Simulation summary

Within HSE06@PBE, the (11-20) surface of wurtzite gallium monophosphide in P63mc, #186 (7.8 Å thin film) is found to have a theoretical minimum direct band gap of 2.655 eV. As measured, GaP (P63mc) has a band gap of 2.19 eV (nanostructure, film, 10 K, photoluminescence excitation).
Within DFT-r2SCAN, the (11-20) surface of Zr2IrAuSn2 in R3m, #160 (4.5 Å thin film) is found to have an ionization energy of 4.17 eV.
Within PET-OMat-S (machine-learned potential), Al3In2BN6 in P1, #1 is found to have a bulk modulus K of 183 GPa.
A two-dimensional structure of rhombohedral moly disulfide (5 layers thick) was studied in DFT-PBE (remark: doubtful), where its ionization energy equals 4.94 eV. In the lab, MoS2 (2H monolayer, P63/mmc) shows an ionisation energy of 6.02 eV (monolayer, UPS).